Calculated properties

Q: What does revPBE give for Cu₃SbTe₄ (space group Pm3̄m, No. 221)?
A: The theoretical E_gap is 0.00 eV.

Task: estimate the DFT-LDA result for NbW₂Si₆ (space group C222, No. 21) (uniaxial strain ∥ [100]: +3%).
Answer: theoretical E_gap 0.00 eV

Q: What does optB88-vdW give for TiMo (space group R-3m)?
A: The theoretical E_gap is 0.00 eV.

Q: What does GW (G0W0 from PBE) give for 2H-WTe₂?
A: The theoretical E_gap is 1.10 eV.
Measurements on WTe2 (1T' monolayer, Pmn21) find a band gap of 0.06 eV (monolayer, film, doped, ARPES).